First-principles data

Compound & Space group & Case & Theory & Remark & Result & measured \\
\hline
FeS & P-6m2 & - & GGA-PBEsol & not the ground state & V/N 12.7 Å3/atom & FeS (P-62c): volume = 15.08 Å³/atom (294 K, diffraction) \\
K$_{3}$VTe$_{4}$ & I-43m & - & HSE & - & theoretical minimum vertical band gap 1.373 eV; elastic stiffness c11 26.41 GPa; elastic stiffness c12 5.41 GPa; elastic stiffness c44 -2.27 GPa & - \\
TiIrO$_{3}$ & R-3m & - & GGA-PBEsol & - & net magnetic moment μ 0.15 μ_B/atom & - \\
TiS & P-6m2 & under an applied pressure of 4 GPa & GGA-PBEsol & - & DOS near E$_{F}$ (about ±0.2 eV) 0.176 states/eV per atom; mean Fermi speed 2.276 10⁵ m/s & - \\